crystal, symmetry, system, method, remark, calculated energy gap [eV], observed
Mo1 W1, Pmmm, -, PBEsol, -, 0.00, -
Ge1 Ru1 S1, Pmn2₁, -, PBE, -, 0.66, -
Al2 As2 In1 P1, Cm, "(010) facet, thickness t = 6.1 Å", HSE06@PBE, -, 1.04, -
LiPd2Sb, Fm-3m, "(110) surface, 6.8 Å film", WC, -, 0.00, -
Mn2 O7 V2, C2/m, "(010) facet, thickness t = 4.3 Å", LDA, doubtful: the gap is so narrow that the bands may be crossed or inverted, 0.13, "bulk Mn2 O7 V2 (beta, monoclinic thortveitite-like, C2/m): band gap = 1.75 eV (powder, UV-vis diffuse reflectance)"
Bi2 Br1 I5, Cm, -, HSEsol, -, 2.81, -
SnBiSbTe4, R3m, "sheet, 2 layers", HSEsol, -, 0.65, -
S2 Zr1, Pca2₁, "(100) facet, thickness t = 9.6 Å", HSE06, -, 2.02, "bulk S2 Zr1 (C6, P-3m1): band gap = 1.68 eV (indirect)"
Ge1 Sb2 Te4, R3m, -, HSE06, -, 0.41, -
Cl1 H4 Rb5, I4/mmm, "(001) facet, thickness t = 12.4 Å", PBE, -, 2.77, -
La1 Rh1 Si3, I4mm, -, r2SCAN, -, 0.00, "band gap = 0 eV (tI10 (BaNiSn3 type), a metal, no gap)"
Cd2HgS3, P3m1, -, PBE, -, 0.24, -
Pt1 S2, P-3m1, "two-dimensional (2D) nanosheet, 1 layer thick", LDA, -, 1.76, "Pt1 S2 (1T layered, P-3m1): band gap = 1.03 eV (few layers, film, 3.8 nm, 77 K, STS)"
Pt1 Si1 Ti1, Pnma, "(010) facet, thickness t = 9.5 Å", PBEsol, -, 0.00, -
corundum-type In₂O₃, -, "(0001) facet, thickness t = 4.8 Å", PBE, -, 1.24, "bulk In2O3 (corundum type, R-3c): band gap = 3.0 eV (approximate)"
chalcostibite CuSbS₂, -, "(010) facet, thickness t = 9.6 Å", HSE06, -, 1.47, "bulk CuSbS2 (Pnma): band gap = 1.4 eV (powder, diffuse reflectance)"
CuAu-ordered AlGaAs₂, -, -, PBEsol+D3(BJ), -, 1.17, -
GeSi2O6, C2, -, r²SCANh, -, 5.99, -
Ca1 F8 Mg3, Pm-3m, -, PBE0@PBE, -, 9.05, -
Ru, -, "film with its surfaces parallel to the (0001) planes, ca. 13 Å thick", r2SCAN, -, 0.00, -
2H-GaSb, -, -, PBE0+D3(BJ)-ATM, -, 1.47, "GaSb (P63mc): band gap = 0.84 eV (nanostructure, monochromated valence EELS onset)"
Hf1 O6 Pb1 Sr1 Ti1, Pmm2, -, HSE06, -, 3.72, -
C1 Hf1 K4 S6, Imm2, "(010) facet, thickness t = 11.3 Å", HSE06@PBE, -, 2.84, -
PtNiSi, I-4m2, "(100) surface, 9.7 Å film", PBE, -, 0.00, "bulk PtNiSi (P-62m): band gap = 0 eV (metallic, no gap)"